ordered Hf<sub>0.5</sub>Ti<sub>0.5</sub>N [P4/mmm]
functional: DFT-LDA
unit-cell parameter a: 3.072 Å
c: 4.343 Å
theoretical density: 10.31 g/cm^3
average nearest-neighbor distance ⟨d<sub>NN</sub>⟩: 2.171 Å
smallest interatomic separation: 2.171 Å

InBNP [R3m]
functional: PET-OMat-S (machine-learned potential)
lowest optical-branch frequency at the BZ center (negative for an imaginary mode): 137.6 1/cm

Li<sub>3</sub>Cu<sub>2</sub>O<sub>4</sub> [C2/m]
functional: DFT (PBE)
unit-cell parameter a: 10.30 Å
lattice parameter b: 2.773 Å
c: 7.340 Å
∠(a, c) of the conventional cell: 113.0 degrees
experiment: a = 9.946, b = 2.778, c = 7.26 Å (powder, diffraction, on the paper's own axes)

C15 SrIr<sub>2</sub>, Cu on the Ir site (Cu<sub>Ir</sub>), 1 out of 16
functional: DFT (PBE)
unit-cell parameter a: 7.748 Å
average distance from the dopant site to its 6 nearest neighbors: 2.775 Å
relative variation of the volume per atom: -0.107 %

WGeSi [Cmcm]
functional: DFT (r2SCAN)
average DOS within approximately ±0.2 eV of the Fermi level: 0.126 states/eV per atom

La<sub>2</sub>Ti<sub>2</sub>SiO<sub>9</sub> [C2/m], neutral vacancy on the Ti sublattice (V<sub>Ti</sub>) (site 1 of 2), pure-element reservoirs, 28-atom supercell
functional: SevenNet-l3i5 (machine-learned potential)
formation enthalpy: 14.1 eV

SnBiSbTe<sub>4</sub>, neutral Bi-on-Sb antisite defect (Bi<sub>Sb</sub>) in a sheet, 28-atom host supercell
functional: DFT (PBEsol)
electron affinity (EA): 4.3 eV

tetragonal cesium superoxide, (100) facet, 4.5 Å thick film
functional: SevenNet-0 (machine-learned potential)
γ<sub>surf</sub>: 0.2 J/m2